First-principles data

monoclinic Hf2 In3 Mg6 Zr1 (C2/m) by SevenNet-0 (machine-learned potential) -> formation energy -0.06 eV/atom
tetragonal In3 Ta1 (I4/mmm) by GGA-PBEsol -> formation energy 0.19 eV/atom
rhombohedral B1 Ga2 In2 N5 (R3m) by r²SCAN -> formation energy -0.17 eV/atom
tetragonal Al1 Ru1 (P4/mmm) by MS0 -> formation energy -0.75 eV/atom [expt.: Al1 Ru1 (Pm-3m): formation enthalpy = -124.1 kJ/mol (powder, direct synthesis calorimetry)]